infinite-layer SrFeO<sub>2</sub> by r²SCAN -> largest site-resolved magnetic moment 3.30 μB, μ<sub>0M</sub> 0.00 T, magnetic energy difference ΔE = E<sub>other</sub> − E<sub>FM</sub> (lowest-energy other order) -141 meV per magnetic atom [experimental value: ordered moment 3.6 μB (for Fe, at 10 K, by neutron diffraction, on a powder)]
tetragonal CsZn4AsP2 [P4/mmm, #123] by HSE06 with spin-orbit coupling -> HSE06 direct–fundamental gap difference including SOC 0.00 eV, decrease in the HSE06 bandgap on including SOC 0.06 eV
WNiIr [Imm2, #44], (110) face, no spin by r²SCAN -> surface energy σ 2.64 J m-2
BaZr(BO3)2 [R-3c] by HSE -> computed band gap 6.15 eV
La<sub>2</sub>PtSi<sub>3</sub> [Fmmm, #69] by r²SCAN -> magnetic moment 0.00 Bohr magnetons per atom
MoSi<sub>2</sub>N<sub>4</sub> [P6<sub>3</sub>/mmc, #194] by r2SCAN+D4 -> crystal density 4.86 g/cm3
YZnB4 [Cmmm] by GGA-PBE -> crystal density 5.29 g/cm3, formation energy ΔE<sub>cp</sub> relative to the most competing phases 156 meV atom⁻¹, crystal binding energy relative to isolated atoms 5.39 eV atom⁻¹, electronic density of states at the Fermi level N(E<sub>F</sub>) 0.13 per eV per atom
SiH<sub>2</sub>IF [P2<sub>1</sub>/m, #11] by r2SCAN+D4 -> crystal density 2.91 g/cm3, formation energy ΔE<sub>cp</sub> relative to the most competing phases 32 meV atom⁻¹
RbMnBr<sub>4</sub> [R-3, #148] by GGA-PBE -> crystal density 3.61 g/cm3, formation energy ΔE<sub>cp</sub> relative to the most competing phases 24 meV atom⁻¹, crystal binding energy relative to isolated atoms 2.75 eV atom⁻¹
BaSiS<sub>3</sub> [P2<sub>1</sub>2<sub>1</sub>2<sub>1</sub>, #19] by r2SCAN+rVV10 -> formation energy per atom -1.56 eV atom⁻¹
Li<sub>4</sub>Fe<sub>5</sub>(PO<sub>4</sub>)<sub>6</sub> [P-1, #2] by r2SCAN+U -> crystal density 3.25 g/cm3, formation energy ΔE<sub>cp</sub> relative to the most competing phases 10 meV atom⁻¹
AgRuF<sub>6</sub> [P4<sub>2</sub>/mcm, #132] by GGA-PBE -> largest site-resolved magnetic moment 1.54 μB, μ<sub>0M</sub> 0.00 T, magnetic energy difference ΔE = E<sub>other</sub> − E<sub>FM</sub> (lowest-energy other order) -3 meV per magnetic atom
HgWO<sub>4</sub> [I4<sub>1</sub>/amd, #141] by r²SCAN -> magnetic moment 0.00 Bohr magnetons per atom
TiIr7B [P4/nmm] by GGA-PBE -> crystal density 18.59 g/cm3, formation energy ΔE<sub>cp</sub> relative to the most competing phases 112 meV atom⁻¹, crystal binding energy relative to isolated atoms 7.25 eV atom⁻¹, electronic density of states at the Fermi level N(E<sub>F</sub>) 1.00 per eV per atom
CuI [P3m1] by vdW-DF-cx -> formation energy per atom -0.07 eV atom⁻¹ [experimental value: CuI (marshite, F-43m): formation enthalpy -67.8 kJ/mol (298 K)]
LiHCO<sub>3</sub>·H<sub>2</sub>O [Pc, #7] by r2SCAN+rVV10 -> atomic volume 8.2 Å3/atom
Fe<sub>5</sub>O<sub>3</sub>Cl<sub>9</sub> [Amm2, #38] by r2SCAN+U+rVV10 -> magnetic moment 0.00 Bohr magnetons per atom
Os<sub>4</sub>Al<sub>13</sub> [C2/m, #12] by r²SCAN -> atomic volume 15.3 Å3/atom
Ba<sub>2</sub>Cr<sub>3</sub>CoAs<sub>4</sub> [C2/m, #12] by r²SCAN -> largest site-resolved magnetic moment 3.30 μB, μ<sub>0M</sub> 0.46 T, magnitude of the spin polarization at the Fermi level 100 %
Zn<sub>2</sub>FeO<sub>4</sub> [C2/c, #15] by r2SCAN+U -> formation energy per atom -1.52 eV atom⁻¹
PtGeSe [Pca21] by r2SCANh -> formation energy per atom -0.66 eV atom⁻¹
Na<sub>2</sub>CuSiO<sub>4</sub> [Pc, #7] by r²SCAN -> atomic volume 12.2 Å3/atom
half-Heusler LiAlSn [F-43m, #216] by r²SCAN -> formation energy per atom -0.23 eV atom⁻¹
CeB<sub>2</sub>C<sub>2</sub> [I4/mcm, #140] by r²SCAN (remark: the magnetic order is undecided) -> largest site-resolved magnetic moment 0.87 μB, μ<sub>0M</sub> 0.21 T, magnitude of the spin polarization at the Fermi level 57 %, magnetic energy difference ΔE = E<sub>other</sub> − E<sub>FM</sub> (lowest-energy other order) 1 meV per magnetic atom [experimental value: CeB2C2 (P4/mbm): ordered moment 1.5 μB (for Ce, 4.7 K, neutron powder diffraction)]